Computed values

compound & symmetry & case & theory & remark & result & experimental value \\
\hline
SnGeS2 & Pmc21 & sheet, 3 monolayers & HSE06@PBE & - & calculated direct gap Eg,dir 1.723 eV & - \\
BiSbSeS2 & - & sheet & SevenNet-0 (machine-learned potential) & - & formation energy per atom -0.30 eV atom⁻¹ & - \\
In2GaAl2As5 & Cm & - & DFT-PBE & - & shortest interatomic distance 2.466 Å & - \\
Hf2ZrS6 & P-3m1 & neutral hafnium-site vacancy (V_Hf), 36-atom host supercell, chemical potentials taken from the elemental phases & DFT (LDA) & doubtful: it includes the strain energy of another functional's geometry & ΔEf 9.20 eV & - \\
FeNiGe2 & Pmn21 & (010) surface, 5.5 Å film & DFT-PBEsol & doubtful & calculated energy band gap 0.00 eV & - \\
Zr2PdZn & - & (110) film, about 10 Å thick & DFT-PBE & - & WF 4.20 eV & - \\
arsenic trisulfide & P21/c & - & HSE06@PBE & - & calculated direct gap Eg,dir 2.574 eV & As2S3 (phase not stated): smallest direct gap 2.8 eV (single crystal, absorption) \\
MoAl12 & Im-3 & (001) surface, 11.4 Å film & DFT-PBE & - & E_surf 1.18 J/m^2 & - \\
ScInO3 & R3c & - & DFT-HSE06 & - & calculated energy band gap 4.62 eV & - \\
(111)-oriented fluorite-type platinum dialuminide surface & - & thickness t = 10.2 Å & revPBE & doubtful & density of states within about 0.2 eV of the Fermi energy 0.406 states/eV per atom & - \\
Bi4Sb4Se5STe6 & Pm & - & DFT (LDA) & doubtful: it includes the strain energy of another functional's geometry & mixing enthalpy with respect to R3m Bi2Sb2S3Te3 and R3m Bi2Sb2Se3Te3 4.059 meV per atom & - \\
(11-20)-oriented Zn2SSe surface & P3m1 & thickness t = 7.9 Å & DFT-PBE & - & ionization energy 6.02 eV & - \\
Sn3Si3Ge2 & Cm & - & PET-MAD-S 1.6 (machine-learned potential) & - & arithmetic mean of the Voigt and Reuss shear moduli 30.34 GPa; polycrystalline Young's modulus (Hill) 77.39 GPa; highest zone-center phonon frequency of the computed cell 360.2 cm⁻¹; mixing enthalpy with respect to Cm Sn3Ge5 and Cm Sn3Si5 13.75 meV per atom; Poisson's ratio from the Hill-averaged bulk and shear moduli 0.275; Vickers hardness HV from an empirical formula 4.582 GPa & - \\
Fe2InSb & P-6m2 & - & MACE-MPA-0 (machine-learned potential) & - & compression modulus 88 GPa & - \\
In2AlAs3 & I-4m2 & - & r2SCAN+D3(BJ) & - & calculated direct gap Eg,dir 0.783 eV & - \\
Cd3BeS3Se & R3m & arsenic replacing selenium (As_Se), 1 out of 4 & DFT-PBEsol & doubtful & total spin moment ms of the cell 0.406 Bohr magnetons; maximum atom-resolved spin moment 0.066 Bohr magnetons & - \\
(110)-oriented Fe2CoNi surface & P4/mmm & thickness t = 6.2 Å & DFT-PBE & - & spin polarisation in the vicinity of the Fermi level -53.07 %; maximum atom-resolved spin moment 2.964 Bohr magnetons & - \\
InAlAsSb & R3m & neutral In vacancy, 28-atom cell, from the pure elements & DFT-r2SCAN & doubtful: it includes the strain energy of another functional's geometry & ΔEf 3.91 eV & - \\
HfGeO4 & P21/c & - & DFT-PBEsol & - & me* 0.42 m0 & - \\
CaBe2Ge2 & P4/nmm & (100) surface, 8.1 Å film & PBEsol+D3 & doubtful: it includes the strain energy of another functional's geometry & E_surf 1.28 J/m^2 & - \\
Al4As3Sb & Pmm2 & - & DFT (LDA) & - & formation energy per atom -0.37 eV atom⁻¹ & - \\
(010)-oriented Sc3AlN4 surface & C2/m & thickness t = 7.7 Å & DFT-r2SCAN & - & E_surf 2.88 J/m^2 & - \\
TaMo3S6Se2 & Pm & - & PBE+D3(BJ) & - & unit cell dimension a 5.580 Å; b 3.222 Å; lattice constant c 12.15 Å & - \\
Ga2AlPSb2 & P3m1 & - & DFT-PBEsol & - & compression modulus 59 GPa & - \\
TiGeO4 & I41/a & neutral titanium on the germanium site (Ti_Ge), 24-atom host supercell, chemical potentials taken from the elemental phases & DFT (LDA) & doubtful: it includes the strain energy of another functional's geometry & ΔEf -4.27 eV & - \\
(11-20)-oriented Pb4SnTe5 surface & R-3m & thickness t = 6.8 Å & DFT-PBEsol & - & calculated energy band gap 0.00 eV & Pb0.8Sn0.2Te (alloy, Fm-3m): band gap 0.21 eV (300 K, p-type, near-surface region, from extrapolation of capacitance curve, electrolyte capacitance-voltage) \\
SnCdSSe & R3m & sheet, 2 monolayers & HSE06@PBE & - & calculated energy band gap 1.28 eV & - \\
(11-20)-oriented WC-type molybdenum phosphide surface & - & thickness t = 6.4 Å & DFT-PBEsol & - & WF 4.61 eV & - \\
hexagonal lanthanum oxide & P-3m1 & - & r2SCAN0 & - & calculated largest spacing between adjacent energy levels near the Fermi level 6.318 eV; calculated HOMO-LUMO energy gap ΔEHL 6.318 eV & band gap 6.0 eV \\
In16Se5S7 & Pm & - & DFT-HSE06 & doubtful: it includes the strain energy of another functional's geometry & mixing enthalpy with respect to Pnnm In4Se3 and Pnnm In4S3 4.669 meV per atom & - \\
Sn4SSe7 & - & neutral sulfur on the selenium site (S_Se) (site 4 of 7) in a sheet, 36-atom supercell & DFT-PBE & doubtful & ionization energy 6.13 eV & - \\
L12 Ni3Fe & Pm-3m & - & CHGNet 0.3.0 (machine-learned potential) & - & volume per atom 10.9 Å³ per atom & volume 11.14 Å³/atom (diffraction) \\